First-principles data

TaNiSi (F-43m)
functional: AM05
minimum optical phonon frequency ω_min at the Γ point (imaginary modes negative): 242.4 cm-1

In₂AlBAs₄ (Amm2), at 4 GPa
functional: PBEsol
minimum optical phonon frequency ω_min at the Γ point (imaginary modes negative): 34.85 cm-1

ZrNbF₆ (Fm-3m), keeping the TiNbF₆ lattice
functional: SevenNet-l3i5 (machine-learned potential)
minimum optical phonon frequency ω_min at the Γ point (imaginary modes negative): -132.4 cm-1

KGeSb (P3m1)
functional: MACE-MPA-0 (machine-learned potential)
minimum optical phonon frequency ω_min at the Γ point (imaginary modes negative): 79.53 cm-1

NiZrF₆ (Fm-3m), +0.75% (001) biaxial strain
functional: PET-OMat-S (machine-learned potential)
minimum optical phonon frequency ω_min at the Γ point (imaginary modes negative): 22.32 cm-1

gamma′-tetranickel nitride, -1.6% (001) biaxial strain
functional: r2SCAN
minimum optical phonon frequency ω_min at the Γ point (imaginary modes negative): 114.1 cm-1

HfMnCoGe (F-43m)
functional: r2SCAN
minimum optical phonon frequency ω_min at the Γ point (imaginary modes negative): 190.1 cm-1

FePdP (P4/nmm)
functional: r2SCAN
minimum optical phonon frequency ω_min at the Γ point (imaginary modes negative): 64.03 cm-1

ordered In₁.₅Ga₀.₅O₃ (R3)
functional: r2SCAN
minimum optical phonon frequency ω_min at the Γ point (imaginary modes negative): 131.6 cm-1
ε∞ (isotropic average): 4.399
long-wavelength refractive index n∞ averaged over polarisation directions: 2.097
optical birefringence (extraordinary minus ordinary): -0.052

mercury peroxide (HgO₂) (Pa-3), at 10 GPa
functional: MACE-MPA-0 (machine-learned potential)
minimum optical phonon frequency ω_min at the Γ point (imaginary modes negative): 17.40 cm-1

hcp ruthenium metal (P6₃/mmc), +3% [11-20] uniaxial strain
functional: rev-vdW-DF2
minimum optical phonon frequency ω_min at the Γ point (imaginary modes negative): 191.4 cm-1

CaBiO₃ (R3)
functional: r2SCAN
minimum optical phonon frequency ω_min at the Γ point (imaginary modes negative): 96.11 cm-1
ε∞ (isotropic average): 4.715
long-wavelength refractive index n∞ averaged over polarisation directions: 2.171
optical birefringence (extraordinary minus ordinary): 0.013

half-Heusler LuNiSb, at 12 GPa
functional: PBEsol
minimum optical phonon frequency ω_min at the Γ point (imaginary modes negative): 187.3 cm-1
isotropic average of the lattice thermal conductivity tensor at 300 K: 21.46 W/m·K
orientation-averaged phonon thermal conductivity at 300 K for isotopically pure material: 21.77 W/m·K
measured: LuNiSb (F-43m) at ambient pressure: thermal conductivity = 5.9 W/(m K) (polycrystal, 300 K, less the electrons' part, laser flash)

Ag2GaAlS4 (I-4)
functional: PET-OMat-S+D3(BJ) (machine-learned potential)
minimum optical phonon frequency ω_min at the Γ point (imaginary modes negative): 29.14 cm-1
isotropic average of the lattice thermal conductivity tensor at 300 K: 0.953 W/m·K
lattice contribution to the thermal conductivity normal to the c axis at 300 K: 1.026 W/m·K
phonon thermal conductivity along the c-axis at 300 K: 0.808 W/m·K
orientation-averaged phonon thermal conductivity at 300 K for isotopically pure material: 0.956 W/m·K

In₄Al₃PAs₆ (R3m)
functional: MACE-MPA-0 (machine-learned potential)
minimum optical phonon frequency ω_min at the Γ point (imaginary modes negative): 26.65 cm-1

CsAgF6 (R-3m), at 1.5 GPa
functional: r2SCAN
minimum optical phonon frequency ω_min at the Γ point (imaginary modes negative): -55.19 cm-1
ε∞ (isotropic average): 2.813
long-wavelength refractive index n∞ averaged over polarisation directions: 1.677

Hf₂SnTiO₈ (Cmm2)
functional: r2SCAN
minimum optical phonon frequency ω_min at the Γ point (imaginary modes negative): 91.79 cm-1

Sn₃SeS₅ (R3)
functional: PET-OMAD-S+D3(BJ) (machine-learned potential)
minimum optical phonon frequency ω_min at the Γ point (imaginary modes negative): 68.87 cm-1

Mg₃Au₂Cu (Cmmm), keeping the Mg₃Ir₂Cu lattice
functional: HSE06
minimum optical phonon frequency ω_min at the Γ point (imaginary modes negative): 58.39 cm-1

Al₇As₅Sb₂ (R3m), at 3 GPa
functional: PBEsol
minimum optical phonon frequency ω_min at the Γ point (imaginary modes negative): 31.82 cm-1

In₂Al₂P₃Sb (R3m), +1% (11-20) biaxial strain
functional: r2SCAN
minimum optical phonon frequency ω_min at the Γ point (imaginary modes negative): 45.69 cm-1

chalcopyrite CuBSe₂ (I-42d), -4.5% (100) biaxial strain, out-of-plane dimension fixed
functional: PBEsol
minimum optical phonon frequency ω_min at the Γ point (imaginary modes negative): 55.22 cm-1

1T-vanadium ditelluride (P-3m1), [1-100], [11-20] shear strain component = +2.25%
functional: r2SCAN+D3(BJ)
minimum optical phonon frequency ω_min at the Γ point (imaginary modes negative): 102.4 cm-1

FeCo3Ni2 (P2/m)
functional: r2SCAN
minimum optical phonon frequency ω_min at the Γ point (imaginary modes negative): 75.16 cm-1

Zr₄NiRu (I422)
functional: HSE06
minimum optical phonon frequency ω_min at the Γ point (imaginary modes negative): 95.81 cm-1

MgYNi₂Si₂ (P-3m1)
functional: PET-OMat-S (machine-learned potential)
minimum optical phonon frequency ω_min at the Γ point (imaginary modes negative): 115.3 cm-1

Fe₅Al₄Si (P4/mmm), +1.5% (110) biaxial strain
functional: PBEsol
minimum optical phonon frequency ω_min at the Γ point (imaginary modes negative): 104.5 cm-1

GaSc₃SeTe₅ (Pm)
functional: rVV10
minimum optical phonon frequency ω_min at the Γ point (imaginary modes negative): 16.00 cm-1

FeNi₄ (Immm), +1.5% (100) biaxial strain
functional: r2SCAN
minimum optical phonon frequency ω_min at the Γ point (imaginary modes negative): 120.2 cm-1

YRu₂B₂ (I4/mmm)
functional: PBEsol
minimum optical phonon frequency ω_min at the Γ point (imaginary modes negative): 110.0 cm-1

K₂BeGeTe₄ (I-4), +3% (001) biaxial strain
functional: PBEsol
minimum optical phonon frequency ω_min at the Γ point (imaginary modes negative): 39.81 cm-1
ε∞ (isotropic average): 8.287
long-wavelength refractive index n∞ averaged over polarisation directions: 2.879

KTaO3 (Pm-3m), +2.4% uniaxial strain along [001]
functional: r2SCAN
minimum optical phonon frequency ω_min at the Γ point (imaginary modes negative): -215.0 cm-1
ε∞ (isotropic average): 4.942
long-wavelength refractive index n∞ averaged over polarisation directions: 2.223
optical birefringence (extraordinary minus ordinary): 0.018
measured: unstrained KTaO3 (Pm-3m): electronic permittivity = 4.592; unstrained KTaO3 (cubic perovskite, Pm-3m): refractive index = 2.24 (at 633 nm, 298 K)